Simulation summary

Crystal & Space group & System & Method & Remark & Highest Γ-point phonon frequency [cm⁻¹] & expt. \\
\hline
TiCoSi & P4/nmm & at 5 GPa & BEEF-vdW & without LO-TO splitting & 433 & - \\
Cd$_{5}$S$_{3}$Te$_{2}$ & Imm2, no. 44 & - & PET-OMat-S (machine-learned potential) & without LO-TO splitting & 273 & - \\
trigonal BaSi2 & P-3m1 & - & PBEsol & without LO-TO splitting & 416 & BaSi2 (orthorhombic, Pnma): highest zone-centre phonon = 486 cm⁻¹ (film, Raman microscopy) \\
Ru$_{3}$CuAl$_{2}$ & P3m1, no. 156 & - & PET-OMAD-S (machine-learned potential) & without LO-TO splitting & 357 & - \\
Sr$_{2}$SH$_{2}$ & I4/mmm, no. 139 & on the lattice of Ba2SH2 & PET-MAD-S 1.6 (machine-learned potential) & without LO-TO splitting & 863 & - \\
CaS2O6 & R3 & - & SevenNet-0+D3(BJ) (machine-learned potential) & without LO-TO splitting & 1139 & - \\
Co2AlSi2 & P-3m1 & -0.75% biaxial strain in the (10-10) plane & r2SCAN & without LO-TO splitting & 456 & - \\
In$_{3}$Al$_{2}$As$_{4}$Sb & Imm2, no. 44 & - & PET-OMat-S (machine-learned potential) & without LO-TO splitting & 334 & - \\
Cd$_{4}$Zn$_{2}$SeS$_{3}$Te$_{2}$ & C2, no. 5 & -4.5% biaxial strain in the (001) plane, other dimensions held & PBEsol & without LO-TO splitting & 329 & - \\
Sr$_{2}$Mg$_{2}$Ag$_{2}$Si$_{3}$Ge & C2, no. 5 & - & r2SCAN & without LO-TO splitting & 406 & - \\
BaB$_{2}$ZrS$_{3}$O$_{3}$ & P1, no. 1 & - & MACE-MPA-0 (machine-learned potential) & without LO-TO splitting & 1191 & - \\
PdAl & Pmmn, no. 59 & - & r2SCAN & without LO-TO splitting & 310 & - \\
CaMgBiCl & R-3m & - & r²SCAN+D3(BJ) & without LO-TO splitting & 256 & - \\
L21 Co$_{2}$FeAl & - & -3% biaxial strain in the (001) plane & r2SCAN & without LO-TO splitting & 382 & - \\
Y4Au3Li & P4/mmm & -1.2% biaxial strain in the (001) plane & HSE06 & without LO-TO splitting & 336 & - \\
MgLa$_{2}$GeO$_{6}$ & R$\bar{3}$, no. 148 & - & PBEsol & without LO-TO splitting & 707 & - \\
NbCuNi6 & Cmmm & at 4 GPa & PET-OMat-S (machine-learned potential) & without LO-TO splitting & 282 & - \\
BaAg2SiSe2Te2 & C2 & - & HSE12s & doubtful; without LO-TO splitting & 431 & - \\
SrP$_{3}$ & C2/m, no. 12 & - & PBEsol & without LO-TO splitting & 450 & - \\
LuCuO$_{2}$ & R$\bar{3}$m, no. 166 & +1% biaxial strain in the (10-10) plane & r2SCAN & without LO-TO splitting & 674 & - \\
Li$_{2}$CdBr$_{4}$ & P$\bar{4}$2m, no. 111 & - & r2SCAN & without LO-TO splitting & 330 & - \\
CrB-type YSi & Cmcm, no. 63 & +0.8% uniaxial strain along [100] & PBEsol & without LO-TO splitting & 350 & - \\
delafossite CuGaO$_{2}$ & R$\bar{3}$m, no. 166 & - & PET-OMAD-S (machine-learned potential) & without LO-TO splitting & 696 & highest zone-centre phonon = 729 cm⁻¹ (rhombohedral delafossite, Raman spectroscopy) \\
MgAg$_{2}$SnSe$_{4}$ & I$\bar{4}$2m, no. 121 & -0.5% biaxial strain in the (100) plane & PBEsol & without LO-TO splitting & 273 & - \\